PET-OMat-S (machine-learned potential) run on ordered Zn₀.₅Hg₀.₅SnSe₂ (space group P2/m) finished: shear modulus (Hill average) = 11.79 GPa, Young's modulus (Hill average) = 32.91 GPa, Poisson's ratio (Hill average) = 0.396, longitudinal speed of sound in a polycrystal = 3.153 km/s, transverse speed of sound in a polycrystal = 1.310 km/s, elastic Debye temperature = 151.4 K
PET-OMat-S (machine-learned potential) run on Ta₃Hf₂Si₄ (space group P2₁/c) finished: shear modulus (Hill average) = 106.1 GPa, Young's modulus (Hill average) = 265.7 GPa, Poisson's ratio (Hill average) = 0.252, longitudinal speed of sound in a polycrystal = 5.318 km/s, transverse speed of sound in a polycrystal = 3.061 km/s, elastic Debye temperature = 397.6 K
MACE-MPA-0 (machine-learned potential) run on MnRb₂Br₄ (space group I4/mmm) (remark: not the ground state) finished: shear modulus (Hill average) = 7.84 GPa, Young's modulus (Hill average) = 20.30 GPa, elastic constant C11 = 28.38 GPa, elastic constant C12 = 8.45 GPa, elastic constant C13 = 11.33 GPa, elastic constant C33 = 29.31 GPa
PET-OMat-S (machine-learned potential) run on Pd₃MgNb₆ (space group Amm2) finished: shear modulus (Hill average) = 46.32 GPa, Young's modulus (Hill average) = 125.9 GPa, Poisson's ratio (Hill average) = 0.359, longitudinal speed of sound in a polycrystal = 4.954 km/s, transverse speed of sound in a polycrystal = 2.324 km/s, elastic Debye temperature = 300.3 K
PET-OMat-S (machine-learned potential) run on In₂Sc₂SbTe₃ (space group Imm2) finished: shear modulus (Hill average) = 17.49 GPa, Young's modulus (Hill average) = 45.92 GPa, Poisson's ratio (Hill average) = 0.313, longitudinal speed of sound in a polycrystal = 3.346 km/s, transverse speed of sound in a polycrystal = 1.746 km/s, elastic Debye temperature = 187.5 K
PET-OMat-S (machine-learned potential) run on La₆P₂SbAs₃ (space group Cm) finished: shear modulus (Hill average) = 35.18 GPa, Young's modulus (Hill average) = 88.90 GPa, Poisson's ratio (Hill average) = 0.263, longitudinal speed of sound in a polycrystal = 4.362 km/s, transverse speed of sound in a polycrystal = 2.473 km/s, elastic Debye temperature = 263.8 K
PET-OMat-S (machine-learned potential) run on Al₆BAs₇ (space group R3m) finished: shear modulus (Hill average) = 41.03 GPa, Young's modulus (Hill average) = 103.3 GPa, elastic constant C11 = 127.6 GPa, elastic constant C12 = 44.68 GPa, elastic constant C13 = 35.99 GPa, elastic constant C33 = 153.8 GPa
PET-OMat-S (machine-learned potential) run on GaTlCr₄ (space group P4/nmm) (remark: doubtful: it relaxed to a cell whose proportions differ from the given one's by over 8%) finished: shear modulus (Hill average) = 53.73 GPa, Young's modulus (Hill average) = 118.3 GPa, elastic constant C11 = 132.3 GPa, elastic constant C12 = -1.67 GPa, elastic constant C13 = 30.01 GPa, elastic constant C33 = 69.25 GPa
MACE-MPA-0 (machine-learned potential) run on ZnRu₃Ta₈ (space group P4/mmm) finished: shear modulus (Hill average) = 59.62 GPa, Young's modulus (Hill average) = 164.6 GPa, elastic constant C11 = 301.8 GPa, elastic constant C12 = 214.6 GPa, elastic constant C13 = 198.0 GPa, elastic constant C33 = 255.4 GPa
PET-OMAD-S (machine-learned potential) run on LaNa3Se3 (space group R-3) finished: shear modulus (Hill average) = 11.20 GPa, Young's modulus (Hill average) = 29.83 GPa, elastic constant C11 = 48.09 GPa, elastic constant C12 = 25.34 GPa, elastic constant C13 = 23.46 GPa, elastic constant C33 = 32.01 GPa
PET-OMat-S (machine-learned potential) run on AlRuCo₇Ta₃ (space group P3m1) finished: shear modulus (Hill average) = 82.13 GPa, Young's modulus (Hill average) = 219.0 GPa, elastic constant C11 = 380.7 GPa, elastic constant C12 = 158.3 GPa, elastic constant C13 = 140.1 GPa, elastic constant C33 = 337.7 GPa
PET-OMat-S (machine-learned potential) run on Cd3BeSeTe3 (space group P3m1) finished: shear modulus (Hill average) = 15.46 GPa, Young's modulus (Hill average) = 41.10 GPa, elastic constant C11 = 57.94 GPa, elastic constant C12 = 30.09 GPa, elastic constant C13 = 26.04 GPa, elastic constant C33 = 83.13 GPa
r2SCAN run on WMnPbO₆ (space group P312) finished: shear modulus (Hill average) = 48.94 GPa, Young's modulus (Hill average) = 128.0 GPa, elastic constant C11 = 241.2 GPa, elastic constant C12 = 112.3 GPa, elastic constant C13 = 66.92 GPa, elastic constant C33 = 114.6 GPa
LDA run on Co₄IrTa (space group F4̄3m) (remark: doubtful) finished: shear modulus (Hill average) = 132.6 GPa, Young's modulus (Hill average) = 345.1 GPa, elastic constant C11 = 464.0 GPa, elastic constant C12 = 201.7 GPa, elastic constant C44 = 133.6 GPa, magnetocrystalline anisotropy (positive for an easy axis) = 0.000 meV/atom
PET-OMat-S (machine-learned potential) run on Al₅Ru₄Ni (space group P3m1) finished: shear modulus (Hill average) = 28.82 GPa, Young's modulus (Hill average) = 81.31 GPa, elastic constant C11 = 266.0 GPa, elastic constant C12 = 107.9 GPa, elastic constant C13 = 92.33 GPa, elastic constant C33 = 247.6 GPa
PET-OMat-S (machine-learned potential) run on AuRu₅ (space group P4/mmm) finished: shear modulus (Hill average) = 118.9 GPa, Young's modulus (Hill average) = 306.5 GPa, elastic constant C11 = 456.0 GPa, elastic constant C12 = 99.32 GPa, elastic constant C13 = 184.6 GPa, elastic constant C33 = 331.4 GPa
MACE-MPA-0 (machine-learned potential) run on ZrTa₄CrB₆ (space group P2/m) finished: shear modulus (Hill average) = 167.7 GPa, Young's modulus (Hill average) = 418.9 GPa, Poisson's ratio (Hill average) = 0.249, longitudinal speed of sound in a polycrystal = 6.814 km/s, transverse speed of sound in a polycrystal = 3.941 km/s, elastic Debye temperature = 569.8 K
PET-OMat-S (machine-learned potential) run on NiFe₂W (space group P4/mmm) finished: shear modulus (Hill average) = 120.6 GPa, Young's modulus (Hill average) = 300.1 GPa, elastic constant C11 = 304.8 GPa, elastic constant C12 = 149.4 GPa, elastic constant C13 = 150.3 GPa, elastic constant C33 = 255.6 GPa
PET-OMAD-S (machine-learned potential) run on Ti4AlC2Te (space group P-6m2) finished: shear modulus (Hill average) = 87.91 GPa, Young's modulus (Hill average) = 216.4 GPa, elastic constant C11 = 249.4 GPa, elastic constant C12 = 78.76 GPa, elastic constant C13 = 83.06 GPa, elastic constant C33 = 218.8 GPa
PBEsol run on orthorhombic magnesium metasilicate perovskite finished: shear modulus (Hill average) = 167.1 GPa, Young's modulus (Hill average) = 408.1 GPa, Poisson's ratio (Hill average) = 0.221, longitudinal speed of sound in a polycrystal = 10.70 km/s, transverse speed of sound in a polycrystal = 6.407 km/s; vs experiment: shear modulus = 175 GPa (orthorhombic perovskite (Pbnm), 300 K, Brillouin light scattering), Poisson's ratio = 0.2 (perovskite), longitudinal speed of sound = 10.94 km/s (bridgmanite), transverse speed of sound = 6.56 km/s (isotropic average of Brillouin elastic constants); MgSiO3 (phase not stated): Young's modulus = 90 GPa (ceramic)
SevenNet-0+D3(BJ) (machine-learned potential) run on ordered Sr₀.₅Ca₀.₅AgO₂ (space group C2/m) finished: shear modulus (Hill average) = 33.55 GPa, Young's modulus (Hill average) = 89.16 GPa, highest zone-centre vibration of the computed cell = 481.2 cm⁻¹, energy relative to the P-1 order = 18.25 meV/atom, Poisson's ratio (Hill average) = 0.329, longitudinal speed of sound in a polycrystal = 4.732 km/s
PBEsol run on BaRhO6Br (space group P312) finished: shear modulus (Hill average) = 40.91 GPa, Young's modulus (Hill average) = 107.3 GPa, elastic constant C11 = 186.3 GPa, elastic constant C12 = 89.13 GPa, elastic constant C13 = 51.56 GPa, elastic constant C33 = 125.4 GPa
SOGGA run on BaKSb (space group F4̄3m) finished: shear modulus (Hill average) = 9.64 GPa, Young's modulus (Hill average) = 25.08 GPa, elastic constant C11 = 36.70 GPa, elastic constant C12 = 13.22 GPa, elastic constant C44 = 8.45 GPa
PET-OMat-S (machine-learned potential) run on Bi₄Ni₃PdZr₃ (space group Pm) finished: shear modulus (Hill average) = 30.80 GPa, Young's modulus (Hill average) = 79.79 GPa, Poisson's ratio (Hill average) = 0.295, longitudinal speed of sound in a polycrystal = 3.291 km/s, transverse speed of sound in a polycrystal = 1.774 km/s, elastic Debye temperature = 212.1 K
EAM (force field) run on FeCo3Au3 (space group Cm) finished: shear modulus (Hill average) = 42.28 GPa, Young's modulus (Hill average) = 117.0 GPa, Poisson's ratio (Hill average) = 0.384, longitudinal speed of sound in a polycrystal = 3.955 km/s, transverse speed of sound in a polycrystal = 1.718 km/s, elastic Debye temperature = 241.8 K
Stillinger-Weber (force field) run on ordered Cd₀.₂Zn₀.₈S₀.₄Te₀.₆ (space group Cm) finished: shear modulus (Hill average) = 29.92 GPa, Young's modulus (Hill average) = 79.09 GPa, Poisson's ratio (Hill average) = 0.322, longitudinal speed of sound in a polycrystal = 4.639 km/s, transverse speed of sound in a polycrystal = 2.379 km/s, elastic Debye temperature = 268.6 K
GFN1-xTB (tight binding) run on Ru₇Ta (space group Fm3̄m) finished: shear modulus (Hill average) = 161.3 GPa, Young's modulus (Hill average) = 396.4 GPa, elastic constant C11 = 385.5 GPa, elastic constant C12 = 172.6 GPa, elastic constant C44 = 213.2 GPa, Poisson's ratio (Hill average) = 0.229
PET-OMat-S (machine-learned potential) run on Ir₃Ti₄ (space group R3̄) finished: shear modulus (Hill average) = 30.11 GPa, Young's modulus (Hill average) = 85.85 GPa, elastic constant C11 = 281.4 GPa, elastic constant C12 = 160.6 GPa, elastic constant C13 = 134.5 GPa, elastic constant C33 = 313.1 GPa
MACE-MPA-0 (machine-learned potential) run on bismuth(III) arsenate (space group I4₁/amd) finished: shear modulus (Hill average) = 37.25 GPa, Young's modulus (Hill average) = 99.94 GPa, elastic constant C11 = 175.2 GPa, elastic constant C12 = 28.38 GPa, elastic constant C13 = 80.29 GPa, elastic constant C33 = 266.9 GPa
PET-OMat-S (machine-learned potential) run on Al2SSe2 (space group Cc) finished: shear modulus (Hill average) = 20.40 GPa, Young's modulus (Hill average) = 48.67 GPa, Poisson's ratio (Hill average) = 0.193, longitudinal speed of sound in a polycrystal = 4.080 km/s, transverse speed of sound in a polycrystal = 2.517 km/s, elastic Debye temperature = 282.1 K
LDA run on magnesium indium selenide (space group P4̄2m) finished: shear modulus (Hill average) = 17.70 GPa, Young's modulus (Hill average) = 46.15 GPa, elastic constant C11 = 55.29 GPa, elastic constant C12 = 37.49 GPa, elastic constant C13 = 30.61 GPa
PET-OMat-S (machine-learned potential) run on RhMnHf₂ (space group P4/mmm) finished: shear modulus (Hill average) = 75.17 GPa, Young's modulus (Hill average) = 196.9 GPa, elastic constant C11 = 288.3 GPa, elastic constant C12 = 114.7 GPa, elastic constant C13 = 108.7 GPa, elastic constant C33 = 312.3 GPa